Simulation summary

Compound & Symmetry & Case & Method & Result & expt. \\
\hline
monoclinic Na$_2$Zn$_3$(SeO$_3$)$_4$ & C2/c, no. 15 & - & vdW-DF-cx & theoretical direct gap E$_g$^dir 3.68 eV & - \\
cotunnite-type SnCl$_2$ & - & geometry from r2SCAN plus rVV10 nonlocal correlation & DD-RSH-CAM with spin-orbit coupling & theoretical E$_g$ 4.52 eV & band gap = 3.9 eV (300 K, diffuse reflectance) \\
rhombohedral SbI$_3$ & - & - & HSE & ΔH$_f$ -0.38 eV per atom & formation enthalpy = -23 kcal/mol, or -0.249 eV/atom (BiI3 type, 298 K) \\
orthorhombic KGaSnSe$_4$ & I222, no. 23 & - & B3LYP & mean atomic volume 35.8 Å³/atom & - \\
orthorhombic InBr & Cmcm, no. 63 & - & HSE06+D3 & ε$_s$ 37.2 & static permittivity = 34.7 \\
skutterudite CoAs3 & Im-3 & - & HSE06+D3 & length of lattice vector a 8.057 Å & a = 8.208 Å (D0_2) \\
trigonal EuZn$_2$P$_2$ & P$\bar{3}$m1, no. 164 & - & r²SCANh & theoretical direct gap E$_g$^dir 0.80 eV & - \\
YbAgGe & P-62m & - & r²SCAN+rVV10 & mean atomic volume 20.2 Å³/atom & volume = 19.81 Å³/atom (diffraction) \\